Simulation summary

Compound & Space group & Case & experiment & Functional & Remark & Result \\
\hline
Ca3AsSb & Pmm2 & -1% biaxial strain in the (001) plane & - & LAK & - & mean atomic volume 36.6 Å³ per atom \\
δ-WN & No. 187 & under uniaxial strain of +1.6% in the [11̄00] direction & - & GGA-PBEsol & - & average DOS within approximately ±0.2 eV of the Fermi level 0.518 states/eV per atom; average Fermi velocity 6.966 10⁵ m/s \\
MoS₂ & - & two-dimensional structure, biaxial in-plane strain ε = -1.2% & - & GGA-PBE & - & electron affinity χ 4.11 eV \\
HgPb₂Sn & No. 8 & under an applied pressure of 6 GPa & - & LDA (VWN) & - & DOS at EF 0.457 states/eV per atom; average Fermi velocity 11.04 10⁵ m/s \\
LaPtSb & F-43m & - & - & PET-OMat-S (machine-learned potential) & - & formation energy from the elements -1.16 eV atom⁻¹ \\
LiZn₂Tl & No. 139 & - & - & SevenNet-l3i5 (machine-learned potential) & without LO-TO splitting & highest-frequency Γ mode without LO–TO splitting 294 cm⁻¹ \\
Fe3Co2 & C2/m & +1% biaxial strain in the (010) plane & - & GGA-PBE & - & average DOS within approximately ±0.2 eV of the Fermi level 0.644 states/eV per atom; spin polarisation near the Fermi level -54.60 %; maximum local spin moment 2.627 μ_B; energy difference ΔE with respect to the unstrained lattice 1.557 meV/atom; mean in-plane stress (negative in compression) 2.526 GPa \\
K₂AgF₄ & No. 139 & (110) biaxial strain, ε∥ = +1.5%, ε⊥ = 0 & - & vdW-DF-C09 & - & calculated energy band gap 0.00 eV \\
B2NP & P-3m1 & at 3 GPa & - & rVV10 & - & mean atomic volume 10.4 Å³ per atom \\
SnZn₂O₃ & No. 8 & - & - & SevenNet-0 (machine-learned potential) & - & mean atomic volume 15.8 Å³ per atom \\
Al₄NPAs₂ & No. 8 & biaxially strained by +1.5% in the (001) plane & - & HSE06@PBE & doubtful: the gap is so narrow that the bands may be crossed or inverted & calculated energy band gap 0.06 eV \\
LaFe₂ & No. 227 & spin-restricted & - & r²SCAN & doubtful: it includes the strain energy of another functional's geometry & E − EFM (reference started ferromagnetic) 729.7 meV per Fe atom \\
YAlO3 & C2/m & - & YAlO3 (P63/mmc): volume 12.34 Å³/atom (diffraction) & MACE-MPA-0+D3(BJ) (machine-learned potential) & - & mean atomic volume 11.7 Å³ per atom \\
Ta3Nb3In2 & Pmm2 & - & - & GGA-PBEsol & - & average DOS within approximately ±0.2 eV of the Fermi level 1.464 states/eV per atom \\
Li₂ThN₂ & No. 147 & under an applied pressure of 6 GPa & Li2ThN2 (P-3) at ambient pressure: volume 13.11 Å³/atom (diffraction) & GGA-PBEsol & - & mean atomic volume 12.2 Å³ per atom \\
LiIn₃ & No. 194 & - & - & GGA-PBE & - & calculated energy band gap 0.00 eV \\